Simulation summary

## B2 TiPd, external pressure of 5 GPa
r2SCAN-L results
volume: 15.4 Å³ per atom
lab value: TiPd (Pm-3m) at ambient pressure: volume = 16.08 Å³/atom (diffraction)

## In₃GaSe₄ (No. 156), -1.6% axial strain in the [112̄0] direction
r2SCAN+D3(BJ) results
volume: 28.0 Å³ per atom

## GeSn₆C (No. 160), external pressure of 4 GPa
r²SCAN results
volume: 27.5 Å³ per atom

## NbRu₄Al (No. 216)
PET-OMat-S (machine-learned potential) results
volume: 15.4 Å³ per atom

## rock-salt CdS (No. 225)
GGA-PBEsol results
volume: 19.6 Å³ per atom
lab value: CdS (F-43m): volume = 24.81 Å³/atom (diffraction)

## Ta₂MnS₂Se₄ (No. 156), AFM stacking of FM (101̄0) layers
rev-vdW-DF2 results
volume: 20.4 Å³ per atom

## LiVPb₂O₆ (No. 146)
GGA-PBEsol results
volume: 12.5 Å³ per atom

## orthorhombic ZnGeN2 (Pna21), +1% uniaxial strain along [001]
GGA-PBEsol results
volume: 11.4 Å³ per atom
lab value: unstrained ZnGeN2 (Pna21): volume = 11.40 Å³/atom (diffraction)